Ag4HfS4 (I-42m) / PBE0@PBE / calculated widest DOS gap near the Fermi level E_F: 2.958 eV / calculated energy of the lowest unoccupied state relative to the highest occupied state: 2.958 eV
Mg2Sn3O8 (P63mc), neutral Mg vacancy (4-fold site), 26-atom cell / HSE06@PBE (remark: doubtful) / calculated widest DOS gap near the Fermi level E_F: 1.923 eV
MgCdF4 (Cmmm), O atom occupying a F lattice site (4-fold site), 6.25% O-doped, +1.5% (010) epitaxial strain ({110} in tetragonal indexing) / HSE06@PBE (remark: doubtful) / calculated widest DOS gap near the Fermi level E_F: 3.600 eV
chalcopyrite ZnSiAs2 (I-42d) / DFT (PBEsol) / calculated widest DOS gap near the Fermi level E_F: 1.031 eV / calculated energy of the lowest unoccupied state relative to the highest occupied state: 1.031 eV [observed: band gap 1.7 eV (chalcopyrite, 298 K)]
Bi2BrI5 (Cm) / HSE06@PBE / calculated widest DOS gap near the Fermi level E_F: 3.127 eV / calculated energy of the lowest unoccupied state relative to the highest occupied state: 3.127 eV
MgZn5O6 (P3m1), neutral O vacancy (site 3 of 6), supercell of 36 atoms / DFT (PBE) / calculated widest DOS gap near the Fermi level E_F: 0.607 eV / calculated energy of the lowest unoccupied state relative to the highest occupied state: 0.607 eV
GeSb2SeTe3, Sn substituting for Sb (next to 6 Te) in a sheet, 25% Sn / DFT (PBE) / calculated widest DOS gap near the Fermi level E_F: 0.450 eV / calculated energy of the lowest unoccupied state relative to the highest occupied state: 0.000 eV
Ba3SrMo4O16 (P1), neutral O vacancy (site 2 of 16), supercell of 24 atoms / HSE06@PBE / calculated widest DOS gap near the Fermi level E_F: 3.254 eV / calculated energy of the lowest unoccupied state relative to the highest occupied state: 2.417 eV
HfSnO4 (I41/amd) / r2SCAN meta-GGA / calculated widest DOS gap near the Fermi level E_F: 2.927 eV / calculated energy of the lowest unoccupied state relative to the highest occupied state: 2.927 eV
Zn6STe5 (Cm) / HSE06@PBE / calculated widest DOS gap near the Fermi level E_F: 1.598 eV / calculated energy of the lowest unoccupied state relative to the highest occupied state: 1.598 eV
Li2BrI (P3m1), neutral Br vacancy, supercell of 36 atoms / HSE06@PBE / calculated widest DOS gap near the Fermi level E_F: 2.841 eV / calculated energy of the lowest unoccupied state relative to the highest occupied state: 1.120 eV / net spin magnetization integrated over the cell: 1 μ_B / maximum site-projected spin moment: 0.027 μ_B
Ba2YInTe5 (P21), Se atom occupying a Te lattice site (next to 2 Y), 1/20 substitution / HSE06@PBE / calculated widest DOS gap near the Fermi level E_F: 1.448 eV / calculated energy of the lowest unoccupied state relative to the highest occupied state: 1.448 eV [observed: undoped Ba2YInTe5 (Cmc21): band gap 1.36 eV (powder, diffuse reflectance)]